Calculated properties

Crystal; Symmetry; experiment; Method; Result
MnFeCo3Ni3; Pmm2, no. 25; -; GGA-PBEsol; "density 9.142 g/cm³; mean distance to the nearest neighbour 2.440 Å; lattice constant a 3.468 Å; lattice constant b 3.515 Å; lattice constant c 6.910 Å; mean distance from the Co site to its 12 nearest neighbours 2.460 Å"
TlNaTiF6; F-43m; -; GGA-PBE; "density 4.175 g/cm³; mean distance to the nearest neighbour 2.075 Å; lattice constant a 8.524 Å; mean distance from the Tl site to its 12 nearest neighbours 3.023 Å"
rock-salt PbTe; Fm-3m; density = 8.164 g/cm³ (altaite, 293 K), a = 6.452 Å (300 K); GGA-PBEsol; "density 8.322 g/cm³; mean distance to the nearest neighbour 3.220 Å; lattice constant a 6.441 Å; mean distance from the Pb site to its 6 nearest neighbours 3.220 Å"
K2TaBiO6; Amm2, no. 38; -; r²SCAN; "density 6.824 g/cm³; mean distance to the nearest neighbour 2.155 Å; lattice constant a 8.156 Å; lattice constant b 5.797 Å; lattice constant c 5.807 Å; mean distance from the Bi site to its 6 nearest neighbours 2.074 Å"
Hf3Nb3C2N4; Cm, no. 8; -; r²SCAN; "density 10.89 g/cm³; mean distance to the nearest neighbour 2.222 Å; lattice constant a 16.49 Å; lattice constant b 3.178 Å; lattice constant c 5.518 Å; β of the conventional cell 109.4 °"
Mg14ZnGa; Amm2, no. 38; -; GGA-PBE; "density 2.264 g/cm³; mean distance to the nearest neighbour 3.052 Å; lattice constant a 10.08 Å; lattice constant b 6.359 Å; lattice constant c 10.88 Å; mean distance from the Ga site to its 12 nearest neighbours 3.092 Å"
BiAlO3; P6_3/mmc, no. 194; BiAlO3 (perovskite, R3c): density = 8.201 g/cm³ (from unit-cell volume); GGA-PBEsol; "density 7.377 g/cm³; mean distance to the nearest neighbour 1.965 Å; lattice constant a 3.501 Å; lattice constant c 12.05 Å; mean distance from the Bi site to its 6 nearest neighbours 2.347 Å"
GeMoCS; P-6m2, no. 187; -; GGA-PBE; "density 6.704 g/cm³; mean distance to the nearest neighbour 2.299 Å; lattice constant a 3.180 Å; lattice constant c 12.03 Å; mean distance from the Ge site to its 3 nearest neighbours 2.197 Å"
Ti2VCN2; Imm2; -; GGA-PBEsol; "density 5.637 g/cm³; mean distance to the nearest neighbour 2.068 Å; lattice constant a 2.955 Å; lattice constant b 4.187 Å; lattice constant c 8.889 Å; mean distance from the V site to its 6 nearest neighbours 2.087 Å"
antiperovskite Ca3PbO; Pm-3m, no. 221; a = 4.847 Å (diffraction); GGA-PBEsol; "density 5.164 g/cm³; mean distance to the nearest neighbour 2.598 Å; lattice constant a 4.798 Å; mean distance from the Ca site to its 2 nearest neighbours 2.399 Å"
Ti2MoPt; Fm-3m, no. 225; -; GGA-PBEsol; "density 10.73 g/cm³; mean distance to the nearest neighbour 2.689 Å; lattice constant a 6.210 Å; mean distance from the Pt site to its 8 nearest neighbours 2.689 Å"
Al4O4TeSe; Cmmm; -; r²SCAN; "density 4.835 g/cm³; mean distance to the nearest neighbour 2.146 Å; lattice constant a 4.887 Å; lattice constant b 10.89 Å; lattice constant c 4.886 Å; mean distance from the Al site to its 4 nearest neighbours 1.913 Å"